At the r²SCAN level, AlLi2Pt in F-43m shows an atomic volume of 14 Å3/atom. As measured, AlLi2Pt (F-43m) has a volume of 13.47 Å³/atom (diffraction).
At the r2SCAN+rVV10 level, AlCsO6Ti2 in P-1 shows a bulk modulus K of 83 GPa.
At the r²SCAN level, Mn3Fe3GeAs2 in P-62m shows a theoretical bandgap energy of 0.0 eV.
At the a study of an altermagnet's splitting in HSE06 (with r2SCAN's k-mesh correction) level, F4NaPd in P21/c shows an average altermagnetic spin splitting (HSE06) of 0.017 eV.